Computed values

formula & symmetry & system & method & remark & result & measured \\
\hline
Hf$_{2}$Ti$_{2}$CN$_{3}$ & Cm & -0.8% (001) biaxial strain & r2SCAN & - & length of lattice vector a 10.23 Å; lattice parameter b 3.104 Å; lattice constant c 5.450 Å; calculated density 9.876 g cm⁻³; average distance from each atom to its closest neighbor 2.175 Å; minimum first-shell distance around N 2.159 Å & - \\
hexagonal MoP & - & -0.8% [0001] uniaxial strain & LDA & without LO-TO splitting & top zone-centre optical mode 419 cm⁻¹ & unstrained MoP (P-6m2): highest zone-centre phonon 409 cm⁻¹ (single crystal, Raman at room temperature) \\
delafossite CuRhO2 & R-3m & - & PBEsol & - & V/N 11.5 Å³ per atom & volume 11.71 Å³/atom (diffraction) \\
Si & C2/m & +0.8% (001) biaxial strain & PET-OMat-S (machine-learned potential) & without LO-TO splitting & top zone-centre optical mode 519 cm⁻¹ & unstrained Si (diamond cubic, Fd-3m): highest zone-centre phonon 520 cm⁻¹ (single crystal, micro-Raman) \\
Ba$_{2}$Hf$_{2}$P$_{3}$Cl$_{3}$ & P$\bar{6}$m2 & - & PET-OMAD-S (machine-learned potential) & - & wavenumber of the lowest-lying optical phonon at the Brillouin zone centre (negative if imaginary) 11.78 cm⁻¹ & - \\
Cd3SeTe2 & Cm & - & PBE & - & electron effective mass 0.06 m_e & - \\
24R-SiC & R3m & -1.2% [1$\bar{1}$00] uniaxial strain & Tersoff (force field) & - & E$_{strain}$ 2.101 meV atom⁻¹; applied uniaxial stress (σ > 0 for tension) -5.422 GPa & - \\
ordered Sc$_{0.375}$In$_{0.125}$Al$_{0.5}$N & R$\bar{3}$m & - & PBEsol & - & computed energy band gap 1.37 eV & - \\
Sn2CGe & Pmn21 & - & PET-MAD-S 1.6 (machine-learned potential) & - & V/N 21.5 Å³ per atom & - \\
β′-AgZn & Pm$\bar{3}$m & - & PBE & - & DOS near E$_{F}$ (about ±0.2 eV) 0.253 states/eV per atom; avg. Fermi velocity v$_{F}$ 13.94 10⁵ m/s & - \\
P-Ti$_{3}$AlC & - & - & SevenNet-0 (machine-learned potential) & - & V/N 14.6 Å³ per atom & - \\
Zr$_{4}$SiO$_{10}$ & R$\bar{3}$m & - & PBEsol & - & calculated density 5.967 g cm⁻³; average distance from each atom to its closest neighbor 2.069 Å; length of lattice vector a 3.568 Å; lattice constant c 41.87 Å; average nearest-neighbor distance at the 8-coordinate Si site 2.021 Å & - \\
BP & P$\bar{6}$m2 & - & rev-vdW-DF2 & - & C$_{33}$ 27.60 GPa; C$_{44}$ 6.39 GPa & - \\
Bi$_{2}$O$_{2}$Se & R3m & with the lattice vectors of Bi$_{2}$O$_{2}$Te & rev-vdW-DF2 & - & average distance from each atom to its closest neighbor 2.544 Å; average nearest-neighbor distance at the 3-coordinate Se site 2.831 Å & - \\
MnFe$_{2}$Ni$_{9}$ & Cmmm & - & PET-OMat-S (machine-learned potential) & - & wavenumber of the lowest-lying optical phonon at the Brillouin zone centre (negative if imaginary) 106.1 cm⁻¹ & - \\
tetragonal BiOCl & P4/nmm & under 6 GPa & PBE+D3(BJ) & - & length of lattice vector a 3.852 Å; lattice constant c 6.971 Å; calculated density 8.362 g cm⁻³; average distance from each atom to its closest neighbor 2.537 Å; minimum first-shell distance around O 2.305 Å; maximum first-shell O–neighbour separation r$_{max}$ 2.305 Å & BiOCl (PbFCl type, P4/nmm) at ambient pressure: a = 3.89, c = 7.36 Å; BiOCl (bismoclite, P4/nmm) at ambient pressure: density 7.76 g/cm³ (calculated from unit cell, X-ray density) \\
Cd3AlGaSnO8 & Cm & -2% biaxial strain in the (010) plane & PBE & - & E$_{strain}$ 7.154 meV atom⁻¹; ⟨σ$_{∥}$⟩ (tension positive) -4.173 GPa & - \\
Rb2Ag4Co2O5 & P21/c & - & r2SCAN & - & magnetic moment per atom 0.00 μB per atom & - \\
WAl$_{12}$ & Im$\bar{3}$ & - & PBEsol & - & calculated density 3.933 g cm⁻³; average distance from each atom to its closest neighbor 2.717 Å; length of lattice vector a 7.540 Å; average nearest-neighbor distance at the 12-coordinate W site 2.717 Å & density 3.88 g/cm³ (cubic), a = 7.58 Å (powder diffraction) \\
ordered Ta$_{0.5}$Nb$_{0.5}$Al$_{3}$ & P4/mmm & +1% biaxial (001) strain at constant perpendicular cell length & WC & - & DOS near E$_{F}$ (about ±0.2 eV) 0.135 states/eV per atom & - \\
SnO & Cmc21 & - & rev-vdW-DF2 & - & V/N 18.0 Å³ per atom & volume 19.88 Å³/atom (diffraction) \\
CuPt-ordered GaP$_{0.5}$As$_{0.5}$ & R3m & with the lattice vectors of Al$_{2}$PAs & PBE & - & average distance from each atom to its closest neighbor 2.408 Å; average nearest-neighbor distance at the 4-coordinate Ga site 2.433 Å & - \\
fcc Rh & - & under 15 GPa & r2SCAN & - & DOS near E$_{F}$ (about ±0.2 eV) 1.165 states/eV per atom; avg. Fermi velocity v$_{F}$ 6.737 10⁵ m/s; melting temperature 2570 K & Rh (fcc, Fm-3m) at ambient pressure: melting point 2239 K \\
ReMoS$_{3}$Se & P3m1 & - & PBE+D3(BJ) & - & V/N 17.8 Å³ per atom & - \\
ordered Mg$_{0.5}$Cd$_{0.5}$GeO$_{2}$ & P4mm & - & r2SCAN & - & computed minimum vertical band gap 1.352 eV & - \\
ZrSi$_{3}$C$_{2}$Ge$_{2}$ & Amm2 & - & r2SCAN & - & V/N 16.5 Å³ per atom & - \\
BiVSe4 & P-6m2 & - & r2SCAN+rVV10 & - & magnetic moment per atom 0.18 μB per atom & - \\
ordered Hf$_{0.5}$Zr$_{0.5}$C & R$\bar{3}$m & -1% (0001) biaxial strain & PBE & - & V/N 12.5 Å³ per atom & - \\
ordered Cd$_{0.5}$Zn$_{0.5}$Te & P$\bar{4}$m2 & - & PBE+D3(BJ) & - & directionally averaged hole effective mass (harmonic mean) 0.167 m_e & - \\
Rb$_{2}$CaH$_{4}$ & I4/mmm & -3% (110) biaxial strain & HSE06@PBE & - & computed minimum vertical band gap 4.471 eV & - \\
Pb$_{2}$SrP$_{2}$O$_{8}$ & R$\bar{3}$m & with the lattice vectors of Ba$_{2}$SrP$_{2}$O$_{8}$ & HSE06 & - & computed minimum vertical band gap 5.372 eV & - \\
TiSiC2 & P63mc & - & PET-OMat-S (machine-learned potential) & - & V/N 11.9 Å³ per atom & - \\